- W2GeSiO8 in Pmmm: PET-OMAD-S (machine-learned potential) lowest zone-center optical phonon frequency (negative if imaginary) -168.5 cm-1
- Sn2CuAu in P3m1, no. 156, -3.6% biaxial strain in the (0001) plane, other dimensions held: CHGNet 0.3.0 (machine-learned potential) E_strained − E_unstrained 25.56 meV per atom, average of the two in-plane principal stresses (tension taken as positive) -5.970 GPa
- ZrSi4Ge5 in I-4m2: r²SCAN+SOC (remark: doubtful: it includes the strain energy of another functional's geometry) E_form 0.1 eV atom⁻¹
- monoclinic HfO2, -2.25% biaxial strain in the (001) plane: r²SCAN (remark: doubtful) orientationally averaged effective hole mass (harmonic average) 3.229 m₀, E_strained − E_unstrained 16.83 meV per atom
- Ca6As2Cl3Br3 in Pmmm, no. 47: GGA-PBEsol calculated minimum direct energy gap 1.550 eV
- BeLiAgS2 in I-4m2, no. 119: HSE06@PBE calculated minimum direct energy gap 3.361 eV
- D022 Al3Ti in I4/mmm, no. 139, +1.5% biaxial strain in the (001) plane: GGA-PBEsol lattice strain Δd/d_0 of the (001) planes -0.631 %
- Pb3NiAu10O12 in C2, no. 5: PBE+U E_form -0.6 eV atom⁻¹
- Nb2CO in P-6m2, no. 187, at 15 GPa: GGA-PBE volume per atom 11 Å^3/atom
- Zn2HgCd3Te6 in Cm, no. 8: PET-OMAD-S (machine-learned potential) G_H 15.35 GPa, VRH Young's modulus 41.10 GPa, Poisson's ratio from the Hill-averaged bulk and shear moduli 0.339, speed of sound (longitudinal, polycrystalline) 3.193 km/s, isotropic aggregate V_S 1.577 km/s, Debye characteristic temperature from elastic data 165.7 K
- RbBiO2 in R-3m: r²SCAN conduction-band effective mass 0.35 m₀
- PdSeS in Pca21: GGA-PBEsol volume per atom 20 Å^3/atom
- spinel Co2SiO4, -2% uniaxial strain along [001]: rigid-ion Morse (force field) volume per atom 10 Å^3/atom; vs measured: unstrained Co2SiO4 (Pnma): volume 10.56 Å³/atom (300 K, diffraction)
- ZnCa5O6 in P-6m2, no. 187: rigid-ion Morse (force field) volume per atom 16 Å^3/atom
- NaLiPd6 in C2/m, +2% biaxial strain in the (001) plane: GGA-PBEsol calculated band-gap energy 0.0 eV
- ZnMn5O8 in F-43m, no. 216: vdW-DF-C09 DOS near E_F (about ±0.4 eV) 0.608 states/eV per atom, spin polarisation near the Fermi level -63.71 %, maximum local spin moment 4.103 Bohr magnetons
- Ge2VSbTe5 in P3m1, +0.8% biaxial strain in the (0001) plane: HSE net magnetic moment μ 0.2 μB per atom
- Se in P3121, no. 152, +4.5% shear strain between [11-20] and [1-100]: PBE+D3(BJ) calculated band-gap energy 0.4 eV; vs measured: unstrained Se (hexagonal, P3121): band gap 1.74 eV (300 K, direct)
- TlFeOF3 in P21, no. 4: PBE+U volume per atom 15 Å^3/atom
- S in P3221: rev-vdW-DF2 conduction-band effective mass 0.58 m₀
- CSi3O8 in Cmmm, no. 65: MACE-MPA-0 (machine-learned potential) E_form -1.8 eV atom⁻¹
- GaInO2 in R3m, no. 160: PBE+D3(BJ) volume per atom 16 Å^3/atom
- Ga2TeSe in P-6m2, no. 187: MACE-MPA-0+D3(BJ) (machine-learned potential) bulk elastic modulus 34 GPa
- VMo2WS8 in Imm2, no. 44, +2.25% shear strain between [001] and [010]: r²SCAN DOS near E_F (about ±0.4 eV) 0.216 states/eV per atom
- BiSbSeTe2, sheet, on the lattice of InSbSeTe2: HSE03 (remark: doubtful) ionization potential (IP) 5.3 eV
- SnGe in R-3m, -1.5% biaxial strain in the (0001) plane: MACE-MPA-0 (machine-learned potential) E_strained − E_unstrained 3.736 meV per atom, average of the two in-plane principal stresses (tension taken as positive) -1.458 GPa
- B3V3N8 in P-6, no. 174, -1.5% uniaxial strain along [1-100]: GGA-PBEsol DOS near E_F (about ±0.4 eV) 0.169 states/eV per atom, E_strained − E_unstrained 1.303 meV per atom, longitudinal stress in uniaxial tension (+) or compression (−) -3.063 GPa
- Os2Nb in Fd-3m, no. 227: GGA-PBEsol DOS near E_F (about ±0.2 eV) 0.999 states/eV per atom
- Al2RhRu in Pm, no. 6: rSCAN (remark: doubtful: it includes the strain energy of another functional's geometry) E_form -1.0 eV atom⁻¹
- CrP in P63/mmc, no. 194: r²SCAN (remark: doubtful: the run may have ended in a false, metastable or unconverged electronic or spin state) DOS near E_F (about ±0.2 eV) 0.522 states/eV per atom, mean Fermi speed 3.926 10⁵ m/s
- CoGe in R-3m, no. 166, +1% biaxial strain in the (11-20) plane, other dimensions held: GGA-PBEsol net magnetic moment μ 0.1 μB per atom
- SnNb2S in Imm2, no. 44: GGA-PBEsol volume per atom 18 Å^3/atom